According to r²SCAN, triiron nitride (P6322) has a largest atomic moment of 2.39 μB, a magnetisation of 2.08 T, a size of the spin polarisation at Fermi level of 12 % and a lead of parallel spins over the best other order of 52.9 meV per magnetic atom. Experiment gives it an ordered moment of 2 μB (powder, for Fe, SQUID magnetometry) and a saturation magnetisation of 1.407 T (ε, 298 K).
At the r²SCAN level, Tl3CrWCl9 (R3m) shows a largest atomic moment of 2.54 μB, a magnetisation of 0.00 T and a lead of parallel spins over the best other order of -205 meV per magnetic atom.